When Ba4Cu3SbO12 (space group R-3m) is calculated with r²SCAN, the average volume per atom is 13.4 Å3/atom.

We ran PBE on orthorhombic DyReB₂ (space group Pnma) and found that its average volume per atom is 12.7 Å3/atom.

When TlS (I4/mcm) is measured, the volume is 25.76 Å³/atom (diffraction). We ran r²SCAN on TlS (space group Pnma) and found that its average volume per atom is 29.9 Å3/atom.

When orthorhombic LaRh₂Ga₃ (space group Cmmm) is calculated with PBE, the average volume per atom is 18.3 Å3/atom.

We ran PBEsol on rhombohedral V₉As (space group R-3m) and found that its average volume per atom is 12.9 Å3/atom.

We ran r2SCAN+U on rhombohedral FeSbO₃ (space group R3m) and found that its average volume per atom is 13.2 Å3/atom.

When orthorhombic Na₂CuAlAs₂ (space group Ibam) is calculated with r²SCAN, the average volume per atom is 19.4 Å3/atom.

When monoclinic Pd(NO₃)₂ (palladium dinitrate) (space group P2₁/c) is calculated with r2SCAN+rVV10, the average volume per atom is 11.7 Å3/atom.

When Li17Sr2 (space group R-3m) is calculated with r²SCAN, the average volume per atom is 25.1 Å3/atom.

When cubic WCoSn (space group F-43m) is calculated with r²SCAN, the average volume per atom is 16.8 Å3/atom.

We ran r2SCAN+rVV10 on monoclinic Mn₂Hg₁₅S₃ (space group C2/m) and found that its average volume per atom is 23.1 Å3/atom.

When triclinic In₂ThF₆ (space group P1) is calculated with HSE06, the average volume per atom is 19.7 Å3/atom.

We ran r²SCAN on trigonal NaTlO (space group P3m1) and found that its average volume per atom is 18.6 Å3/atom.

When cubic NiAlGe (space group F-43m) is calculated with r²SCAN, the average volume per atom is 14.6 Å3/atom.

When tetragonal WF₄ (tungsten(IV) fluoride) (space group I4/mmm) is calculated with r2SCAN+U, the average volume per atom is 12.9 Å3/atom.

We ran PBE on orthorhombic Si₂N₃H (silicon nitride imide) (space group Cmc2₁) and found that its average volume per atom is 10.3 Å3/atom.